DFT results

compound; symmetry; theory; result; experiment
RuP4; P41212; HSE06; calculated minimum direct band gap 1.63 eV; RuP4 (r, CdP4 type, P21/c): band gap 0.38 eV (powder, 300 to 500 K, thermal gap, twice the resistivity activation energy, resistivity vs temperature)
VPS3; R-3; r2SCAN+rVV10; "largest atomic magnetic moment 2.23 μ_B; J_s 0.00 T; energy change from FM to the most stable non-FM ordering -282 meV per magnetic atom"; -
MnRb₂F₅; P4/mmm; r2SCAN+rVV10; "calculated density 3.65 g/cm^3; E_hull (compound itself excluded from the hull) -5 meV per atom; cohesion energy 4.25 eV per atom"; -
mercuric iodide (HgI₂); C2/m; HSE06; calculated bandgap 2.92 eV; HgI2 (P42/nmc): band gap 2.15 eV (298 K)
Li₂MnSO₄F₂; P1̄; r2SCAN; cell volume per atom 10.6 Å^3/atom; -
TaNBr; P21/m; r2SCAN+rVV10; magnetization M 0.00 Bohr magnetons per atom; -
calcium telluride (CaTe); F4̄3m; PBE; E_f -1.41 eV per atom; CaTe (Fm-3m): formation enthalpy -272.1 kJ/mol
Rh₂LaGe₂; P4/nmm; r2SCAN; "calculated density 8.75 g/cm^3; E_hull (compound itself excluded from the hull) 21 meV per atom; cohesion energy 5.46 eV per atom; density of states at the Fermi level 0.57 per eV per atom"; -
lanthanum nickel manganite (La₂NiMnO₆); P2₁/c; B3LYP; calculated bandgap 3.20 eV; optical gap 1.42 eV (assuming direct allowed transitions, at an unstated temperature, from a Tauc plot of absorption, on a polycrystal)
AuRbI₃; I4/mmm; r2SCAN+rVV10; "calculated density 5.55 g/cm^3; E_hull (compound itself excluded from the hull) 10 meV per atom; cohesion energy 2.55 eV per atom"; -
barium monoferrite (BaFe₂O₄); P6₃22; HSE06; E_f -2.15 eV per atom; -
GaPt₃K₂; R3̄m; rev-vdW-DF2; cell volume per atom 19.6 Å^3/atom; -